HSE gives CaMgAsI in R-3m a calculated minimum direct energy gap of 3.23 eV.
HSE predicts that AcWN$_3$ in P4$_1$ (treated as non-magnetic) has a calculated minimum direct energy gap of 2.30 eV and a mass density of 11.21 g/cm^3.
HSE gives ZnSiN$_2$ (zinc silicon nitride) in Pmc2$_1$ a calculated minimum direct energy gap of 4.23 eV, a mass density of 4.91 g/cm^3 and a decomposition energy ΔE$_d$ (compound minus competing phases) of 55 meV atom⁻¹.
HSE predicts that Sn2GeO6 in P321 has a calculated minimum direct energy gap of 3.42 eV and a calculated band gap including spin-orbit coupling of 3.42 eV.
HSE gives BiO(HCO$_3$) in C2/m a calculated minimum direct energy gap of 4.61 eV.
HSE gives Ag$_2$SiTe$_2$Se in Cmc2$_1$ a calculated minimum direct energy gap of 1.45 eV and a calculated band gap including spin-orbit coupling of 1.04 eV.
HSE gives beta-gallium(II) selenide a calculated minimum direct energy gap of 1.88 eV and a calculated band gap including spin-orbit coupling of 1.85 eV. Experimentally, it has a smallest direct gap of 1.97 eV (powder, diffuse reflectance) and a band gap of 1.98 eV (295 K, optical absorption).
HSE gives SrTeI$_6$ in R-3 a calculated minimum direct energy gap of 2.39 eV and a calculated band gap including spin-orbit coupling of 2.01 eV.
HSE predicts that BPO4NH3 in P1 has a calculated minimum direct energy gap of 8.06 eV.
HSE predicts that Cd$_3$ZnO$_4$ in Pmn2$_1$ has a calculated minimum direct energy gap of 1.31 eV, a calculated band gap including spin-orbit coupling of 1.30 eV, a mass density of 6.42 g/cm^3 and a decomposition energy ΔE$_d$ (compound minus competing phases) of 18 meV atom⁻¹. As measured, Cd3ZnO4 (alloy, Fm-3m) has an optical gap of 2.8 eV.
r²SCAN+rVV10 gives rhombohedral Bi2Se3 in R-3m a calculated minimum direct energy gap of 0.61 eV. In the lab, it shows a band gap of 0.29 eV.
HSE gives CsAsO3 in Pbcm a calculated minimum direct energy gap of 5.15 eV.
HSE predicts that AgNb$_2$O$_6$ in Immm has a calculated minimum direct energy gap of 1.78 eV.
HSE predicts that In3GaSnSe3S in Pa-3 has a calculated minimum direct energy gap of 1.96 eV.
HSE predicts that Sn$_3$GeTe$_4$ in R3m has a calculated minimum direct energy gap of 0.33 eV.
HSE predicts that cubic molybdenum(VI) fluoride has a calculated minimum direct energy gap of 6.04 eV.